Simulation summary

| compound | symmetry | case | method | E_vac − E_VBM [eV] | experiment |
|---|---|---|---|---|---|
| Bi2Sb2SeTe2S3 | - | Si substituting for Sb (3-fold site) in a sheet, 25% Si | PBE+D3 | 5.00 | - |
| hexagonal CdSe(101̄0) surface | - | film thickness 7.5 Å | DFT-PBEsol | 5.70 | CdSe (P63mc): ionisation energy 6.62 eV (photoemission) |
| CoP₂(100) surface | P2₁/c | film thickness 10.1 Å | DFT-PBEsol | 5.24 | - |
| SnO₂(010) surface | Pbca | film thickness 9.7 Å | PBE+D3 | 8.24 | SnO2 (P42/mnm): ionisation energy 8.6 eV |